Calculated properties

Sn₂MnBiTe₅ (P2₁, no. 4) by r²SCAN+rVV10 => average net Bader charge per Bi atom 0.73 e, average net Bader charge per Mn atom 0.90 e, average net Bader charge per Sn atom 0.68 e, average net Bader charge per Te atom -0.60 e
Y10Sn3As3 (P-62m) by r2SCAN => bare Drude plasma energy 1.88 eV, minimum unscreened plasma energy over polarizations 1.78 eV, lowest plasmon frequency 14.52 eV, solar absorptivity of the opaque material 55 %, daylight transmittance of a 10 nm film 33 %, width of the photon-energy range with hyperbolic dispersion 0.00 eV
SrRuN3 (P2/m) by r2SCAN => CIELAB lightness L* 72, CIE a* 0.00, CIELAB b* (+ yellow, − blue) -3, chroma (C*_ab) 3
SrLa3Al2 (Pmc21) by r2SCAN => free-carrier plasma frequency 1.88 eV, rms band velocity at the Fermi level 2.20 ×10⁵ m/s, bulk resistivity × electron mean free path 32.0 ×10⁻¹⁶ Ω m², minimum unscreened plasma frequency 1.61 eV, largest principal value of ω_p 2.29 eV, product of resistivity and electron mean free path along the most favourable axis 21.3 ×10⁻¹⁶ Ω m²
Zn3ScGaO6 (R3m) by r2SCAN => average net Bader charge per Zn atom 1.30 e, average net Bader charge per Sc atom 2.11 e, average net Bader charge per Ga atom 1.98 e, average net Bader charge per O atom -1.33 e
TbNiZn (P-62m) by r2SCAN => free-carrier plasma frequency 3.80 eV, rms band velocity at the Fermi level 3.71 ×10⁵ m/s, bulk resistivity × electron mean free path 13.9 ×10⁻¹⁶ Ω m², minimum unscreened plasma frequency 3.22 eV, largest principal value of ω_p 4.75 eV, product of resistivity and electron mean free path along the most favourable axis 8.98 ×10⁻¹⁶ Ω m²
SrVAs₂O₈ (C2/m, no. 12) by r²SCAN+U => mean atoms-in-molecules (AIM) basin volume for Sr 17.8 Å^3, mean atoms-in-molecules (AIM) basin volume for V 6.8 Å^3, mean atoms-in-molecules (AIM) basin volume for As 7.8 Å^3, mean atoms-in-molecules (AIM) basin volume for O 15.2 Å^3
Na2UTi2Te6 (C2/m) by r²SCAN+rVV10 => modulus of the U atomic spin moment with SO coupling 2.11 Bohr magnetons, modulus of the Ti atomic spin moment with SO coupling 0.94 Bohr magnetons, net μ_spin (SOC) 3.93 μB per formula unit
NbScEu₂O₇ (Imma, no. 74) by r2SCAN => electron DOS effective mass 9.8 m_0, electron effective density of states (Nc) at 300 K 7.8e+20 per cm³, energy offset of the next same-spin conduction band 0.00 eV, absolute energy difference between the majority- and minority-spin conduction band edges 2.71 eV, effective mass of holes 2.1 m_0, hole density-of-states effective mass 1.2 m_0
RhNiGe (Pnma, no. 62) by r2SCAN => Ni 3d orbital occupancy per atom 8.9, occupied Ni 3d band centre relative to E_F -1.89 eV, Rh 4d orbital occupancy per atom 8.4, occupied Rh 4d band centre relative to E_F -2.58 eV, Ge 4s orbital occupancy per atom 1.4, occupied Ge 4s band centre relative to E_F -9.89 eV
PuCeLi₂F₈ (I-4, no. 82) by r²SCAN+U => convex hull distance ΔE_hull 40 meV atom⁻¹, mass density 5.72 g/cm3
ScNi2Sn (P63/mmc) by r2SCAN => modulus of rigidity 59.1 GPa, Young's modulus 154 GPa, Poisson's ratio 0.30, mass density 7.39 g/cm3, bulk modulus (K) 130 GPa, A^U 0.11
NiMgKAtO₆ (P312, no. 149) by r²SCAN+U => average net Bader charge per K atom 0.90 e, average net Bader charge per Mg atom 1.75 e, average net Bader charge per Ni atom 1.34 e, average net Bader charge per At atom 3.24 e, average net Bader charge per O atom -1.20 e
C11H13N5 (C2/c) by r²SCAN+rVV10 => hole mass along an axis tilted 3° from [10−1] 2.3 m_0, hole effective mass at 23° from the normal to the bc plane 4.7 m_0, m_h* along b 5.8 m_0
Y2PtAu (P21/m) by r2SCAN => bulk resistivity times mean free path along the axis where the product is largest 24.9 ×10⁻¹⁶ Ω m²
SnN₂F₄ (P-1, no. 2) by r²SCAN+rVV10 shifted to the HSE06 gap => threshold energy for direct absorption of 1 per micrometer 6.52 eV, computed excess of the optical onset over the energy gap 0.50 eV, threshold energy for direct absorption of 10 per micrometer 7.44 eV, absorption coefficient at 589 nm from direct transitions 0.00 per μm, maximum theoretical PV efficiency for a 0.5-micrometer-thick absorber (direct absorption only) 0.0 %
La₁₂Si₆Bi (Im-3, no. 204) by r2SCAN => mass density 5.82 g/cm3
MgO (Ibam, no. 72) by HSE06 => computed E_g 4.82 eV; vs lab value: MgO (Fm-3m): band gap = 7.8 eV
Al₃InAu₄Ba₂ (P-4m2, no. 115) by r2SCAN => mean atoms-in-molecules (AIM) basin volume for Ba 25.5 Å^3, mean atoms-in-molecules (AIM) basin volume for Au 31.8 Å^3, mean atoms-in-molecules (AIM) basin volume for In 21.6 Å^3, mean atoms-in-molecules (AIM) basin volume for Al 11.9 Å^3
GaMnNi₂ (Fm-3m, no. 225) by r2SCAN => CIELAB lightness L* 75, CIE a* -10, CIELAB b* (+ yellow, − blue) 9, chroma (C*_ab) 13
PdB₂F₈ (C2/m, no. 12) by r²SCAN+rVV10 => minimum B–F interatomic distance 1.35 Å, minimum Pd–F interatomic distance 2.18 Å
Ba2CmWO6 (C2/m) by r²SCAN+U => formation energy per atom -3.04 eV per atom
Al₂RhMgBa (P4/mmm, no. 123) by r2SCAN => magnetic polarization J 0.071 T, spin polarization at the Fermi level -26 %
Cs2TlCd2Br7 (I4/mmm) by r²SCAN+rVV10 => Cs 5p orbital occupancy per atom 6.0, VBM-referenced center of mass of the occupied Cs 5p partial DOS -6.79 eV, Tl 6s orbital occupancy per atom 2.0, VBM-referenced center of mass of the occupied Tl 6s partial DOS -3.44 eV, Tl 6p orbital occupancy per atom 0.7, Cd 4d orbital occupancy per atom 10
CaAuAl (Pnma) by r2SCAN => mean atomic volume 21.2 Å^3/atom
C16H14N2O (P21/m) by r²SCAN+rVV10 => formation energy per atom -0.06 eV per atom
Pt₂ScCa (P4/mmm, no. 123) by r2SCAN => Fermi-level DOS projected onto Ca 3d orbitals (per eV per Ca atom) 0.31, Fermi-level DOS projected onto Sc 3d orbitals (per eV per Sc atom) 0.53, Fermi-level DOS projected onto Pt 5d orbitals (per eV per Pt atom) 0.16
NiCoLaP₂ (I-4m2, no. 119) by r2SCAN => single-crystal elastic constant C11 248 GPa, single-crystal elastic constant C12 49.6 GPa, single-crystal elastic constant C13 92.5 GPa, single-crystal elastic constant C33 138 GPa, single-crystal elastic constant C44 66.3 GPa, single-crystal elastic constant C66 80.4 GPa
K₂RbCsOBr₂ (I4mm, no. 107) by r²SCAN+rVV10 => electron eff. mass (ab plane) 0.40 m_0, electron effective mass along the c axis 0.44 m_0
barringerite (Fe₂P) by r2SCAN => bare Drude plasma energy 2.12 eV, minimum unscreened plasma energy over polarizations 1.90 eV, lowest plasmon frequency 23.44 eV, solar absorptivity of the opaque material 43 %, daylight transmittance of a 10 nm film 20 %, width of the photon-energy range with hyperbolic dispersion 0.00 eV
Sr3Ga2N4 (Pnna) by r2SCAN => CBM effective mass 0.29 m_0
Pt9ZnSn2 (P4/mmm) by r2SCAN => modulus of rigidity 74.1 GPa, Young's modulus 200 GPa, Poisson's ratio 0.35, mass density 18.1 g/cm3, bulk modulus (K) 226 GPa, A^U 0.09